crystal & symmetry & system & theory & remark & result & expt. \\
\hline
orthorhombic Ba$_2$SrTi$_3$O$_9$ & Cmm2, no. 35 & - & DFT (PBEsol) & - & lattice parameter a 5.577 angstrom; b-axis length 16.71 angstrom; c-axis length 3.998 angstrom; density 5.793 g/cm3; mean distance to the closest neighbouring atom 2.080 angstrom; min. O–1NN distance 1.852 angstrom & - \\
cubic Li$_3$Cu & Pm-3m, no. 221 & - & SevenNet-0 (machine-learned potential) & - & polycrystalline shear modulus in the Voigt-Reuss-Hill approximation 7.29 GPa; E$_{Hill}$ 20.21 GPa; single-crystal elastic constant C11 35.94 GPa; single-crystal elastic constant C12 26.62 GPa; single-crystal elastic constant C44 9.83 GPa; polycrystalline Poisson's ratio ν (Hill average) 0.387 & - \\
monoclinic KFeCl$_4$ & P2$_1$/c, no. 14 & nonmagnetic calculation & PBE0 & doubtful: the run may have ended in a false, metastable or unconverged electronic or spin state & calculated min. direct gap 3.173 eV & - \\
Co & Fm-3m & - & MEAM (force field) & - & polycrystalline shear modulus in the Voigt-Reuss-Hill approximation 88.34 GPa; E$_{Hill}$ 230.2 GPa; single-crystal elastic constant C11 279.3 GPa; single-crystal elastic constant C12 152.3 GPa; single-crystal elastic constant C44 110.2 GPa & Young's modulus = 199.7 GPa (β (fcc), 298 K), C11 = 225 GPa (298 K), C12 = 160 GPa (298 K), C44 = 92 GPa (298 K); Co (P63/mmc): shear modulus = 76.5 GPa \\